Computed values

Calculations on PdAg (P-6m2, hexagonal) with optB88-vdW yield a cell volume per atom of 16 Å³/atom.

Calculations on LiScNiSi (F-43m, cubic) with DFT-r2SCAN yield a cell volume per atom of 13 Å³/atom.

Calculations on Lu2CuAu (Fm-3m, cubic) with PET-OMat-S (machine-learned potential) yield a cell volume per atom of 21 Å³/atom.

With HISS, we obtain for Cu2TlAlSeS3 (P1) a cell volume per atom of 21 Å³/atom.

With optPBE-vdW, we obtain for Sn3Se4Te2 (C2/m, monoclinic) a cell volume per atom of 30 Å³/atom.

With optPBE-vdW, we obtain for MgZnSe2 (R3m, rhombohedral) (+1.5% biaxial strain in the (0001) plane) a cell volume per atom of 26 Å³/atom.

With MACE-MPA-0 (machine-learned potential), we obtain for Y2Sc2Se3S (Pm, monoclinic) a cell volume per atom of 22 Å³/atom.

With DFT-r2SCAN, we obtain for BaCa3Be2N4 (Amm2) a cell volume per atom of 16 Å³/atom.

With DFT-r2SCAN, we obtain for V5W3 (Cmmm, orthorhombic) a cell volume per atom of 14 Å³/atom.

With SG4, we obtain for TaTiSi2 (Amm2, orthorhombic) a cell volume per atom of 15 Å³/atom.

With MS0, we obtain for tetragonal AgGaS2 (-3% biaxial strain in the (001) plane) a cell volume per atom of 21 Å³/atom. As measured, unstrained AgGaS2 (I-42d) has a volume of 21.30 Å³/atom (diffraction).

Calculations on Hf3ZrV4Ge4 (I4mm, tetragonal) with HSE12 yield a cell volume per atom of 16 Å³/atom.

With DFT-PBEsol, we obtain for RbCl (P6_3/mmc, hexagonal) a cell volume per atom of 35 Å³/atom. Measurements on RbCl (Fm-3m) find a volume of 35.60 Å³/atom (diffraction).

With r2SCAN+SOC, we obtain for TiAuCuZn (F-43m, cubic) a cell volume per atom of 15 Å³/atom.

With r2SCAN+D3(BJ), we obtain for Ta5W (C2/m, monoclinic) a cell volume per atom of 17 Å³/atom.

Calculations on Y3AsS2 (P-3m1, trigonal) with r2SCAN+D3(BJ) yield a cell volume per atom of 22 Å³/atom.

Calculations on GeSi3 (P-4m2, tetragonal) (+1.6% uniaxial strain along [100]) with GFN1-xTB (tight binding) yield a cell volume per atom of 23 Å³/atom.

Calculations on Ag2CuTaTe4 (P-42m) (at 1.5 GPa) with DFT-PBEsol yield a cell volume per atom of 28 Å³/atom.

Calculations on kesterite-type Cu2ZnGeS4 with r2SCAN+rVV10 yield a cell volume per atom of 18 Å³/atom.

Calculations on CuTi2As3 (P-4m2) with DFT-PBEsol yield a cell volume per atom of 16 Å³/atom.

Calculations on B3Al2N3P2 (R3m, rhombohedral) with DFT-r2SCAN yield a cell volume per atom of 11 Å³/atom.

With DFT-HSE06, we obtain for Ti3C2N (P-3m1, trigonal) a cell volume per atom of 10 Å³/atom.

With DFT-r2SCAN, we obtain for Mg3Y2Lu (P4/mmm, tetragonal) a cell volume per atom of 27 Å³/atom.

With DFT-PBEsol, we obtain for VNO (P2_1/c, monoclinic) a cell volume per atom of 9 Å³/atom.

Calculations on Mg3Y3PdSi2 (P-62m, hexagonal) with optB86b-vdW yield a cell volume per atom of 21 Å³/atom.

Calculations on CGeSi8 (R3m, rhombohedral) with DFT-PBEsol yield a cell volume per atom of 18 Å³/atom.

Calculations on GaAl3N4 (P3m1) (at 10 GPa) with DFT-PBEsol yield a cell volume per atom of 10 Å³/atom.

Calculations on HfSi2GeSe8 (Cmm2) with DFT-HSE06 yield a cell volume per atom of 23 Å³/atom.

With PET-OMat-S+D3(BJ) (machine-learned potential), we obtain for GaS (R-3m) a cell volume per atom of 21 Å³/atom. Experiment gives GaS (P63/mmc) a volume of 21.57 Å³/atom (diffraction).

Calculations on Ti2Se (P6_3/mmc, hexagonal) with MACE-MPA-0 (machine-learned potential) yield a cell volume per atom of 18 Å³/atom. In experiments on Ti2Se (Pnnm), the volume is 16.46 Å³/atom (diffraction).

With DFT-PBEsol, we obtain for NbH (Cccm) a cell volume per atom of 10 Å³/atom.

Calculations on HOF (P2_12_12_1, orthorhombic) (at 3 GPa) with r2SCAN+D3(BJ) yield a cell volume per atom of 8 Å³/atom.